[r2SCAN] Au1 Ge63 (#215): volume = 22.9 Å³ per atom
[r2SCAN] Zr4CoAg (P4/mmm): volume = 20.0 Å³ per atom
[r2SCAN] ZrNb3P4 (Pm-3m), no spin: volume = 16.8 Å³ per atom
[r2SCAN] Fe5Ni6Ge (Immm): volume = 11.3 Å³ per atom
[r2SCAN] In1 La3 Mg2 Pd3 (#40): volume = 24.1 Å³ per atom
[r2SCAN] C16 Li1 Ta8 Tm7 (#2): volume = 12.6 Å³ per atom
[r2SCAN] double perovskite lanthanum magnesium titanate: volume = 12.2 Å³ per atom [experiment: volume = 12.10 Å³/atom (diffraction)]
[r2SCAN] Ga2 Ni3 Sc1 (#12): volume = 13.4 Å³ per atom
[r2SCAN] In1 Ni31 (#139): volume = 10.8 Å³ per atom
[r2SCAN+rVV10] B33 ZrNi (#63): volume = 16.4 Å³ per atom [experiment: volume = 16.65 Å³/atom (diffraction)]
[r2SCAN] Ni1 Ru63 (#42): volume = 13.4 Å³ per atom
[r2SCAN+rVV10] Ca2GaSnN (P21/m): volume = 22.1 Å³ per atom
[r2SCAN+rVV10] Al3 Ni1 Si2 Tm3 (#189): volume = 17.9 Å³ per atom
[r2SCAN] LaCuSe2 (P3m1): volume = 25.6 Å³ per atom [experiment: LaCuSe2 (P21/c): volume = 23.06 Å³/atom (diffraction)]
[r2SCAN] Ti2CN (R-3m): volume = 9.8 Å³ per atom
[r2SCAN] Co3 Si5 Zr2 (#72): volume = 13.6 Å³ per atom
[r2SCAN] Ag1 In4 Ni1 (#123): volume = 21.6 Å³ per atom
[r2SCAN] Ge1 Sc2 Te4 (#166): volume = 30.1 Å³ per atom
[r2SCAN] Au5 Ca1 Li1 (#119): volume = 18.8 Å³ per atom
[r2SCAN] Br1 F2 Y1 (#11): volume = 17.1 Å³ per atom
[HSE06] InO(OH) (indium oxyhydroxide) (#31): volume = 10.0 Å³ per atom [experiment: volume = 9.80 Å³/atom (diffraction)]
[r2SCAN+rVV10] Cd3 Hg8 Mo1 Te12 (#1): volume = 34.4 Å³ per atom
[r2SCAN] LaBi (Fm-3m), no spin: volume = 37.0 Å³ per atom
[r2SCAN] Cu3AsSeS3 (Cm): volume = 18.9 Å³ per atom